HSE06 predicts that SnAuAg4 (space group C2, No. 5) has a volume of 18.5 Å³/atom. EAM (force field) gives Ni2W (space group P6/mmm, No. 191) a lowest optical phonon at the zone centre (negative if imaginary) of 34.02 cm⁻¹. PBEsol gives Y2ZnCu2Se5 (space group Cm, No. 8) (in the Cu2ZnIn2Se5 lattice) a lowest optical phonon at the zone centre (negative if imaginary) of 20.82 cm⁻¹. MACE-MPA-0 (machine-learned potential) predicts that Cu2SnSb (space group R3m) has an energy of formation of 0.12 eV/atom. HSE06 predicts that Ca3Ga3Si2TaO14 (space group P321) has an energy of formation of -2.77 eV/atom. r2SCAN predicts that WTiSe2Te2 (space group P-6m2, No. 187) has a density of states within about 0.2 eV of the Fermi level of 0.291 states/eV per atom. r2SCAN predicts that Cs2ZnCl4 (space group I4/mmm) (remark: without LO-TO splitting) has a top optical phonon of 228 cm-1. rev-vdW-DF2 gives LiHF (space group C2/m, No. 12) an energy of formation of -1.99 eV/atom. r²SCAN+D3(BJ) gives TeO2 (space group P42/mbc) a highest zone-centre vibration of the computed cell of 809.1 cm⁻¹. r2SCAN gives BiAlO3 (space group C2/m, No. 12) ((001) biaxial strain, ε = +2%) a lowest optical phonon at the zone centre (negative if imaginary) of 68.48 cm⁻¹. PBEsol+SOC predicts that Ag2YSi2 (space group I4/mmm, No. 139) has a density of states within about 0.2 eV of the Fermi level of 0.212 states/eV per atom. r²SCAN+D3(BJ)-ATM+SOC predicts that Cd5Hg3S8 (space group P3m1) has a mean electron mass of 0.10 m_e. HSE06 predicts that AuAl (space group Pnma) has a volume of 17.2 Å³/atom. r²SCAN+D3(BJ) gives PtZrSSe3 (space group P3m1, No. 156) ((0001) biaxial strain, ε = +2.25%) a lattice constant a of 3.796 Å, a lattice constant c of 11.28 Å, a density of 6.550 g/cm³, a mean distance to the nearest neighbour of 2.574 Å, a shortest distance from Zr to its first shell of neighbours of 2.577 Å and a longest distance from Zr to its first shell of neighbours of 2.708 Å. r2SCAN gives BiSO (space group I4/mmm, No. 139) a volume of 18.9 Å³/atom. MS0 gives YAgSe2 (space group Pmm2) a hole mass (harmonic mean over directions) of 0.474 m_e. AM05 predicts that BaYIn2 (space group P4/mmm) has a density of states within about 0.2 eV of the Fermi level of 0.714 states/eV per atom and a mean Fermi velocity of 4.222 10⁵ m/s. r²SCAN+rVV10 predicts that GeSe (space group P3m1, No. 156) (remark: doubtful: it relaxed to a cell whose proportions differ from the given one's by over 8%) has a volume of 26.3 Å³/atom. As measured, GeSe (Pnma) has a volume of 22.91 Å³/atom (diffraction). HSE06 gives MgIn2Se4 (space group I-42m) (-0.8% biaxial strain in the (110) plane) a volume of 28.5 Å³/atom. r2SCAN predicts that Cu2Cd2Ca3As4 (space group P-3m1, No. 164) ((11-20) biaxial strain, ε = -1.5%) has a lowest optical phonon at the zone centre (negative if imaginary) of 50.22 cm⁻¹. MACE-MPA-0 (machine-learned potential) predicts that SnGdN (space group P4/nmm, No. 129) has a lowest optical phonon at the zone centre (negative if imaginary) of 11.12 cm⁻¹. PET-OMat-S (machine-learned potential) predicts that Au2RbCs3HCl (space group Pm, No. 6) has a volume of 43.9 Å³/atom. r2SCAN gives Ni8CrV (space group P4/m, No. 83) ((001) biaxial strain, ε = +2.4%) a lattice constant a of 5.686 Å, a lattice constant c of 3.341 Å, a density of 8.800 g/cm³, a mean distance to the nearest neighbour of 2.442 Å, a shortest distance from Cr to its first shell of neighbours of 2.433 Å and a longest distance from Cr to its first shell of neighbours of 2.543 Å. PBEsol predicts that Al2NP (space group Pmn21) (-1% biaxial strain in the (001) plane) (remark: without LO-TO splitting) has a top optical phonon of 636 cm-1.